DFT results

At the PBEsol level, ScPb2NbO6 (Amm2) (-1% biaxial strain in the (001) plane) shows an E$_{strain}$ of 2.465 meV atom⁻¹ and an avg. in-plane stress (+ = tension) of -2.633 GPa.
At the LDA level, NiCuAl$_6$ (P$\bar{6}$m2) shows an E$_{form}$ of -0.1 eV per atom.
At the PBE level, Sc$_2$BiFeO$_6$ (Cm) (+1% biaxial strain parallel to (001)) shows a largest local magnetic moment (spin contribution) of 4.300 μB.
At the PBEsol level, CdS (P6$_3$mc) (same cell size and shape as CdSe) (remark: without LO-TO splitting) shows a top zone-centre optical mode of 246 cm^-1. When CdS (F-43m) is measured, the highest zone-centre phonon is 246 cm⁻¹ (film, 4.1 nm, 100 K, in situ resonant Raman).
At the WC level, PtMn (P4/mmm) (remark: doubtful: the run may have ended in a false, metastable or unconverged electronic or spin state) shows an electronic DOS in a window of about ±0.4 eV centered on the Fermi energy of 0.542 states/eV per atom and a largest local magnetic moment (spin contribution) of 3.614 μB. When it is measured, the ordered moment is 4.3 μB (for Mn, atomically ordered).
At the PBEsol level, MnFe (P4/mmm) (-4.5% biaxial strain parallel to (100)) (remark: doubtful) shows a volume of 9 Å³ per atom.
At the PBEsol level, L12 PdCu$_3$ (P4/mmm (form 2) before relaxation) (remark: doubtful: it includes the strain energy of another functional's geometry) shows an energy relative to the P4/mmm (form 1) phase of 3.22 meV atom⁻¹.
According to HSE06@PBE, Sn$_2$HfGeN$_4$ (Cm) (+0.75% uniaxial deformation along [100]) has a computed band gap of 1.9 eV.
At the PBEsol level, La$_2$MnHfO$_6$ (P4/mmm) (at 3 gigapascals) shows a lattice constant a of 3.979 Å, a length of lattice vector c of 7.844 Å, a crystallographic density D$_x$ of 8.121 g/cm³, an average distance from each atom to its closest neighbor of 2.088 Å, a shortest Hf nearest-neighbour distance of 1.989 Å and a maximum distance from Hf to its first-shell neighbors of 2.029 Å.
According to PBE, Ni$_3$Sn$_2$Sb$_2$ (C2/m) (+2% biaxial strain parallel to (001)) has a volume of 19 Å³ per atom.
At the PW91 level, SnCdZn2O4 (Pm) (remark: doubtful: it includes the strain energy of another functional's geometry) shows an E$_{form}$ of -1.2 eV per atom.
At the HSE06 level, Hg$_3$Zn$_3$SeTe$_5$ (P3m1) (+1% biaxial strain parallel to (0001)) shows a computed band gap of 0.6 eV.
At the PBE level, SnSiO$_4$ (Pmn2$_1$) (+1% biaxial strain parallel to (001)) shows a lattice constant a of 3.016 Å, a unit-cell parameter b of 9.277 Å, a length of lattice vector c of 4.427 Å, a crystallographic density D$_x$ of 5.653 g/cm³, an average distance from each atom to its closest neighbor of 1.876 Å and a shortest O nearest-neighbour distance of 1.778 Å.
According to PBE, AlGaO$_3$ (R3c) has a crystallographic density D$_x$ of 5.112 g/cm³, an average distance from each atom to its closest neighbor of 1.902 Å, a lattice constant a of 4.939 Å, a length of lattice vector c of 13.35 Å and a ⟨d⟩ from the Al site to its 6 NNs of 1.943 Å.
At the PBEsol level, rocksalt LaP (Fm$\bar{3}$m) (+2.4% biaxial strain parallel to (001)) shows a computed band gap of 0.0 eV.
According to PBEsol, HfV$_3$N$_4$ (Cmmm) has a magnetic moment of 0.1 μB per atom.
According to PBEsol, BaAl$_4$Si$_3$ (P4/mmm) has an electronic DOS in a window of about ±0.2 eV centered on the Fermi energy of 0.394 states/eV per atom.
According to PBE, Pd2SeTe (P-6m2) (+1% biaxial strain in the (0001) plane) has a volume of 21 Å³ per atom.
At the PBE level, HfZrNbN$_3$ (P3m1) shows a volume of 12 Å³ per atom.
According to PET-OMat-S (machine-learned potential), Cd$_2$SSe (P3m1) (same cell size and shape as Hg$_2$SSe) has a bulk modulus of 41 GPa.
At the PBEsol level, ScTaMgAs (Pmmn) shows a volume of 20 Å³ per atom.
According to HSE06@PBE, In$_4$AlGaSe$_3$S$_3$ (Cm) (+1% biaxial strain parallel to (001)) has a computed band gap of 1.8 eV.
According to r2SCAN, rutile TiO$_2$ (P4$_2$/mnm) (-0.75% biaxial strain parallel to (001)) has a volume of 10 Å³ per atom. In experiments on unstrained TiO2 (P42/mnm), the volume is 10.41 Å³/atom (diffraction).
According to PBEsol, cubic perovskite CsCdF3 has an E$_{form}$ of -2.4 eV per atom.